C5H10Ag2N4S2 (P2/c) / r²SCAN with spin–orbit coupling / spin-splitting energy ΔE (VB) 0.00 meV / coefficient α of the SOC-induced valence-band spin splitting 0.00 eV Å / conduction-band spin splitting Δc 0.00 meV / spin-splitting coefficient α for conduction electrons 0.00 eV Å
Y6AgGe2S14 (P1) / DFT (r2SCAN) / NN Ge–S separation 2.19 Å / NN Ag–S separation 2.56 Å / NN Y–S separation 2.70 Å
Ba2CuTi2F14 (C2/c) / r²SCAN+U / opposite-spin valence band edge below the VBM 0.01 eV / opposite-spin conduction band edge above the CBM 0.44 eV
C15H10Br4N2 (P-1) / r²SCAN+rVV10 shifted to the HSE06 gap / direct absorption onset at α = 1 μm⁻¹ 3.42 eV / computed energy difference ΔE (absorption onset minus band gap) 0.09 eV / direct absorption onset at α = 10 μm⁻¹ 4.25 eV / α_direct at λ = 589 nm 0.00 per μm / ideal solar cell efficiency for a 0.5 μm thick absorber with direct absorption only 1.0 %
NH2TeF5 (P21) / r²SCAN with spin–orbit coupling / Eg (r2SCAN+SOC) 3.48 eV
2×2×2 charge-density-wave titanium(IV) selenide / r²SCAN+rVV10 / NN Ti–Se separation 2.50 Å
La3PtSi3 (C2/m) / DFT (r2SCAN) / Fermi-level DOS projected onto La 5d orbitals (per eV per La atom) 0.52 / Fermi-level DOS projected onto La 4f orbitals (per eV per La atom) 0.053 / Fermi-level DOS projected onto Pt 5d orbitals (per eV per Pt atom) 0.17 / Fermi-level DOS projected onto Si 3p orbitals (per eV per Si atom) 0.19
C4H8AgNO2S (P212121) / r²SCAN+rVV10 shifted to the HSE06 gap / direct absorption onset at α = 1 μm⁻¹ 4.99 eV / computed energy difference ΔE (absorption onset minus band gap) 0.11 eV / direct absorption onset at α = 10 μm⁻¹ 5.96 eV / α_direct at λ = 589 nm 0.00 per μm / ideal solar cell efficiency for a 0.5 μm thick absorber with direct absorption only 0.0 %
Ba3WN3 (P63/m) / r²SCAN+rVV10 / reflectance at a wavelength of 450 nm 28 % / reflectance at a wavelength of 550 nm 22 % / reflectance at a wavelength of 633 nm 20 % / reflectance at a wavelength of 650 nm 20 %
BiVSe2 (C2) / DFT (r2SCAN) / shear modulus G 19.4 GPa / Young's modulus 52.8 GPa / Poisson ratio 0.36 / volumetric mass density 7.03 g cm⁻³ / B 61.2 GPa / universal anisotropy factor AU 4.9
GaAl2CrS6 (C2/c) / DFT (r2SCAN) / electron effective mass me* at 9° from c 1.1 m_0 / electron effective mass along the b axis 1.6 m_0 / electron effective mass at 9° from the normal to the bc plane 2.0 m_0
Ni6Cu5As (Immm) / DFT (r2SCAN) / imaginary part of the interband dielectric function at 3 eV 10 / imaginary part of the interband dielectric function at 5 eV 6.8
CaNi4AsP2 (P4/mmm) / DFT (r2SCAN) / mean atoms-in-molecules (AIM) charge on Ca 1.38 e / mean atoms-in-molecules (AIM) charge on Ni 0.07 e / mean atoms-in-molecules (AIM) charge on As -0.33 e / mean atoms-in-molecules (AIM) charge on P -0.67 e
hexagonal potassium hexafluorochromate(IV) / r²SCAN+U / opposite-spin valence band edge below the VBM 1.54 eV / opposite-spin conduction band edge above the CBM 1.47 eV
iseite (Mn2Mo3O8) / r²SCAN+U / Curie–Weiss temperature -54 K; vs measured: Curie-Weiss temperature -132.5 K (for Mn, from the magnetic susceptibility, on a polycrystal)
Ca2RhIn8 (P4/mmm) / DFT (r2SCAN) / ρλ along the worst axis 22.8 ×10⁻¹⁶ Ω m²